## MgHgSeTe(11-20) surface (R3m), film thickness 11.2 Å
r2SCAN+D4 results
calculated bandgap: 1.45 eV

## rock-salt gallium nitride (Fm-3m)
RPBE results
calculated bandgap: 0.49 eV
measured: GaN (wurtzite, P63mc): band gap 3.4 eV (at Γ)

## SiGe (Imm2), (100) surface, 7.9 Å film, hydrogen-capped
HSE06@PBE results
calculated bandgap: 1.88 eV
measured: Si0.5Ge0.5 (alloy, amorphous): optical gap 1.45 eV (film, hydrogenated a-Si,Ge:H, about 50 at.% Ge, glow discharge, Tauc plot)

## AlGaO3 (R3m)
PBE0@PBE results
calculated bandgap: 4.33 eV
measured: AlGaO3 (alloy, R-3c): band gap 6.45 eV (film, XPS energy-loss onset)

## Ga2AlInAs4 (P-42m)
r2SCAN results
calculated bandgap: 0.93 eV

## Sn2AgAu(10-10) surface (P-3m1), film thickness 11.2 Å
LDA results
calculated bandgap: 0.00 eV

## 3R-MoS2 (R3m), sheet, 5 layers
PBE0@PBE results
calculated bandgap: 1.95 eV

## Fe2SSe (P21/m), sheet, 2 layers
rVV10 results
remark: doubtful
calculated bandgap: 0.00 eV